Simulation summary

Calculations on the (010) surface plane of CoPtNi (Imm2, #44) (5.4 Å film) with DFT-PBE yield an electron work function of 4.96 eV. Calculations on neutral antisite As on the In sublattice (As<sub>In</sub>) in InGaNAs (R3m, #160) (28-atom cell) with DFT-PBE yield an avg. 1NN radial relaxation around the defect (+ outward, − inward) of 0.018 angstrom and a maximum host-atom displacement Δr<sub>max</sub> of 0.149 angstrom. With PBEsol+D3, we obtain for a Si-on-B substitution (Si<sub>B</sub>) in RbMgBO<sub>3</sub> (P6<sub>3</sub>/mmc, #194) (1 in 6) a M<sub>tot</sub> per cell of 1 Bohr magnetons and a largest local spin magnetic moment μ<sub>spin</sub> of 0.501 Bohr magnetons. Calculations on a neutral Al vacancy defect (Vac<sub>Al</sub>) (next to 4 P) in ordered AlP<sub>0.75</sub>As<sub>0.25</sub> (Amm2, #38) (under -1.2% of biaxial strain in the (001) plane, 32-atom cell, from the pure elements) with PBE+D3 (remark: doubtful: it includes the strain energy of another functional's geometry) yield a defect formation enthalpy ΔH<sub>f</sub> of 5.08 eV. With LAK, we obtain for indium(III) bromide (InBr<sub>3</sub>) (C2/m, #12) a CBM effective mass of 0.40 mₑ. Calculations on ordered Al<sub>0.25</sub>In<sub>0.75</sub>N (Pm-3m, #221) with DFT-PBEsol yield a volume per atom of 11.7 Å^3/atom. With DFT (LDA), we obtain for BaEuTi<sub>2</sub>O<sub>6</sub> (I-42m, #121) (remark: doubtful: the cell and its end members may not have kept one structure) an energy of mixing ΔE<sub>mix</sub> (reference states: EuTiO<sub>3</sub> and BaTiO<sub>3</sub>, both in space group I4/mcm) of 17.44 meV per atom. With DFT-PBE, we obtain for the (11-20) surface of NbMoN2 (P63/mmc) (5.8 Å film) a surface energy σ of 2.33 J/m2. With DFT-PBE, we obtain for a Sc-on-Ti substitution (Sc<sub>Ti</sub>) (next to 5 Ge, 5 Si and 4 Ti) in TiGeSi (P2, #3) (8.33% Sc) a mean density of states in a window of roughly ±0.4 eV centred on E<sub>F</sub> of 0.403 states/eV per atom. With DFT (LDA), we obtain for RbWN<sub>2</sub>F (P4/mmm, #123) an E<sub>form</sub> of -1.03 eV atom⁻¹. With r2SCAN+rVV10, we obtain for neutral N at an interstitial site (N<sub>i</sub>) in RhAl<sub>2</sub> (P4/mmm, #123) (24-atom cell) a mean density of states in a window of roughly ±0.4 eV centred on E<sub>F</sub> of 0.273 states/eV per atom. Calculations on Mn3NiTi2O8 (R-3m) with DFT-PBEsol (remark: not the ground state) yield an E<sub>form</sub> of -2.00 eV atom⁻¹. With PET-OMat-S (machine-learned potential), we obtain for the (101) surface plane of BaMn<sub>2</sub>P<sub>2</sub> (I4/mmm, #139) (3.6 Å film) a surface energy σ of 1.09 J/m2. Experimentally, GeO2 (P42/mnm) has a volume of 9.26 Å³/atom (diffraction). With rigid-ion Morse (force field), we obtain for germanium dioxide (GeO<sub>2</sub>) (I4<sub>1</sub>/amd, #141) a volume per atom of 10.2 Å^3/atom. With DFT-PBEsol, we obtain for BAlN<sub>2</sub> (Pmn2<sub>1</sub>, #31) a low-frequency dielectric constant of 9.6. Calculations on the (100) surface plane of YScInN<sub>3</sub> (Imm2, #44) (8.4 Å film) with DFT-PBE yield a surface energy σ of 2.10 J/m2.